DFT results

At the DFT-PBEsol level, SnGeS$_{2}$Se$_{2}$ (Pm) shows a calculated band-gap energy of 0.2 eV. According to PET-OMAD-S (machine-learned potential), the neutral point defect V$_{Ti}$ in TiWBSe (P$\bar{6}$m2) (relative to the pure elements, supercell of 32 atoms) has an energy of formation of 4.3 eV. At the DFT (LDA) level, a sheet of Bi3Sb3Se4Te5 (remark: doubtful) shows an ionisation energy of 5.3 eV. According to HSE06@PBE, a (100) slab of TlSe-type thallium indium disulfide (slab thickness = 11.6 Å) has a calculated band-gap energy of 1.7 eV. Measurements on bulk TlInS2 (layered, C2/c) find a band gap of 2.28 eV (fundamental absorption edge). According to DFT-PBE, a (100) slab of Mn$_{2}$HgS$_{3}$ (Imm2) (slab thickness = 4.1 Å) has a largest atomic spin magnetic moment of 4.193 μB. According to DFT (LDA), a (010) slab of MoPt2-type VNi$_{2}$ (slab thickness = 7.0 Å) has an electronic DOS in a window of about ±0.2 eV centered on the Fermi energy of 1.224 states/eV per atom. At the DFT-PBEsol level, B substituting for Si (site 1 of 2) in GeSi2N4 (P21/m) (1 in 8) (remark: doubtful: the moment doesn't fit the electron count, so bands are partly filled on this k-mesh) shows a total magnetic moment per cell of 0.738 μB and a largest atomic spin magnetic moment of 0.149 μB. At the DFT-r2SCAN level, the (111) surface of Li2O (Fm-3m) (13.4 Å film) shows an ionisation energy of 4.1 eV.